First-principles data

Compound & Space group & Case & Theory & Calculated electronic band gap [eV] & expt. \\
\hline
Nb$_3$K$_2$RbO$_9$ & No. 156 & - & LDA & 2.36 & - \\
SnGe$_5$ & No. 44 & biaxial ε$_∥$ = +1.5%, (010) plane & r²SCAN & 0.00 & - \\
InAuTe$_2$ & No. 121 & - & HSE & 1.80 & - \\
AlGa$_3$Zn$_2$O$_8$ & No. 166 & (0001)-plane biaxial strain: +3%, cell clamped out of plane & WC & 2.49 & - \\
Zn$_2$Mg$_2$S$_3$Te & No. 156 & - & SCAN & 0.65 & - \\
MoS3 & Imma & -2% biaxial strain in the (001) plane & HSE & 0.00 & - \\
CdB2SiO6 & R-3 & on the lattice of CdB2GeO6 & revPBE0 & 6.12 & - \\
Hf2InAl & I-4m2 & - & HISS+SOC & 0.00 & - \\
ordered Hf$_{0.5}$Ti$_{0.5}$N & No. 164 & - & AM05 & 0.00 & - \\
InNiIrSc & No. 216 & - & GGA-PBEsol & 0.00 & - \\
ordered Hg$_{0.25}$Cd$_{0.75}$S & No. 115 & - & GGA-PBEsol & 0.56 & - \\
BaSr5O6 & P-62m & - & DD-r2SCANH & 5.49 & - \\
Pb2PtSeS2 & C2/c & - & AM05 & 0.00 & - \\
MnTiBaAs$_2$O & No. 47 & - & r²SCAN & 0.00 & - \\
CdCa$_2$TeO$_6$ & No. 146 & - & HSE & 3.78 & CdCa2TeO6 (P21/c): band gap = 3.9 eV (powder, diffuse reflectance) \\
PbSr$_4$Se$_5$ & No. 87 & - & LDA & 2.11 & - \\
Ni$_2$ZrAs$_2$ & No. 164 & - & HSE & 0.00 & - \\
Ge$_9$C$_5$ & No. 160 & - & HSE & 0.00 & - \\
Al$_5$Pt$_4$Rh & No. 123 & at the lattice parameters of RhNi$_4$Al$_5$ & HSE & 0.00 & - \\
AlBaGeF & No. 129 & - & HSE03 & 0.00 & - \\
BiNaKRb & No. 216 & - & PBE0 & 1.16 & - \\
SnGe$_2$C & No. 160 & external pressure of 2 GPa & HSEsol & 0.00 & - \\
Sn$_2$CuNiCo & No. 156 & biaxial ε$_∥$ = +2%, (11$\bar{2}$0) plane & r²SCAN & 0.00 & - \\
B1 CdO & - & -1.6% strain applied along the [001] axis & GGA-PBEsol & 0.00 & unstrained CdO (Fm-3m): optical gap = 2.5 eV (direct) \\
AuKICl & No. 8 & - & DSH & 6.20 & - \\
Ba2NF & R-3m & - & HSE & 1.91 & - \\
MoCoTi & No. 74 & - & HSE & 0.00 & - \\
Ga$_2$ScYN$_4$ & No. 123 & - & revTPSS & 0.00 & - \\
SiTe & No. 36 & - & GW (G0W0@r2SCAN) & 1.15 & SiTe (amorphous): optical gap = 1.24 eV (mobility edge to mobility edge transition, pump-probe reflectivity) \\
YGaO3 & R32 & - & HSE & 4.95 & - \\
ScLuRb$_2$S$_4$ & No. 10 & - & GGA-PBEsol & 1.77 & - \\
W3Se4Te2 & P-3m1 & - & HSE & 0.00 & - \\